When the (11-20) face of Bh CoPt (6.7 Å thick film) is calculated with DFT (PBEsol), the surface energy is 2.5 J/m2.
When Hf5Zr3C2N6 (space group Pm) is calculated with r2SCAN meta-GGA, the density of states within about 0.4 eV of the Fermi level is 0.260 states/eV per atom and the energy of mixing from Hf4CN3 and Zr4CN3 in the R-3m structure is 4.270 meV/atom.
When VSeO4 (space group P21/c) is calculated with HSE06 hybrid DFT, the theoretical gap between filled and empty levels is 3.131 eV and the largest spin moment on one atom is 1.035 μB.
When WFe2B3 (space group Amm2) is calculated with DFT (PBE), the lattice constant a is 8.891 Å, the lattice constant b is 3.058 Å and the lattice constant c is 7.938 Å.
We ran PBE+D3 on a neutral native gallium interstitial in InGa4AlN6 (space group P3m1) (36 atoms per supercell, pure elements as reference) (remark: doubtful: it includes the strain energy of another functional's geometry) and found that its formation energy is 5.3 eV.
We ran DFT (PBE) on the (111) face of Cu3Au-type AuAg3 (7.2 Å thick film) and found that its surface energy is 0.8 J/m2.
When a silicon-for-gallium substitution in In3GaSe3S (space group P3m1) (1 out of 4) is calculated with r2SCAN+D3(BJ) (remark: doubtful), the net spin moment of the cell is 0.333 μB and the largest spin moment on one atom is 0.037 μB.
When the (100) surface of WTaSi4 (space group Cmmm) (4.6 Å film) is calculated with DFT-LDA (remark: doubtful: it includes the strain energy of another functional's geometry), the surface energy is 2.5 J/m2.
When a neutral oxygen-site vacancy in rutile-type IrO2 (in the iridium-rich limit, using a cell of 24 atoms) is calculated with DFT (PBEsol), the formation energy is 2.3 eV.
When a neutral zinc-site vacancy in LaTh3Zn2 (space group Fmm2) (calculated in a cell of 24 atoms) is calculated with r2SCAN+D3(BJ), the density of states within about 0.4 eV of the Fermi level is 1.081 states/eV per atom.
We ran DFT (PBEsol) on L10 FePt and found that its lattice constant a is 2.687 Å and its lattice constant c is 3.712 Å. Experimentally, FePt (P4/mmm) has a = 2.724, c = 3.72 Å (diffraction).
When the (11-20) surface of Ge3SSeTe (space group P3m1) (4.0 Å film) is calculated with HSE06 hybrid DFT, the theoretical band gap is 1.5 eV.